* YScTa2O8 (I-4): HSE06 hybrid DFT theoretical min. direct gap 5.856 eV
* C₄H₄GaI₃N₂ (P1̄), +1.6% biaxial strain parallel to (001), zero out-of-plane strain: GLLB-SC theoretical min. direct gap 3.839 eV
* Ga₇P₃As₃Sb (Imm2): PET-OMAD-S (machine-learned potential) bulk modulus B 67 GPa
* NbV₄Rh (F4̄3m), ε_[001] = -1.5%, uniaxial: r2SCAN meta-GGA volume per atom 14.2 Å^3/atom
* ZrNi₃Ge₂Si₂ (Pm): SevenNet-l3i5 (machine-learned potential) formation energy from the elements -0.44 eV per atom
* Rh₂Al₂Si (P3̄m1), fixed Co₂Al₂Si cell: HSE06 hybrid DFT theoretical E_gap 0.00 eV
* C2F6Se (P21/m): r²SCAN0 theoretical E_gap 5.37 eV
* ordered Cu₂ZrTe₂.₅S₀.₅ (Cm), ε_biax = +1.5% in the (001) plane: r2SCAN meta-GGA volume per atom 25.0 Å^3/atom
* Sn₃PtS₇Te (R3m): r2SCAN meta-GGA theoretical min. direct gap 0.598 eV
* RuCoSi (P4/nmm), ε_biax = +3% in the (001) plane: SevenNet-l3i5 (machine-learned potential) E(ε) − E(0) 13.18 meV/atom, half-trace of the in-plane stress tensor (compression negative) 5.895 GPa
* tantalum monoboride (Cmcm), ε_biax = +0.5% in the (001) plane: CHGNet 0.3.0 (machine-learned potential) volume per atom 11.4 Å^3/atom [expt.: unstrained TaB (Cmcm): volume = 11.21 Å³/atom (diffraction)]
* W3VSe8 (P-6m2): MS0 (remark: doubtful: it includes the strain energy of another functional's geometry) formation energy from the elements -0.55 eV per atom
* MgLa₂ (I4/mmm), under an applied pressure of 6 GPa: HSE03 theoretical E_gap 0.00 eV
* Hf2SnSSe5 (P3m1), -1% biaxial strain in the (0001) plane: r²SCAN+D3(BJ) electron band mass 0.42 m₀
* Cd4SnSiO8 (P3m1): optPBE-vdW harmonic mean of the directional hole effective masses 1.617 m₀
* Hf₂SnS₅Se (P3m1): TASK harmonic mean of the directional hole effective masses 0.367 m₀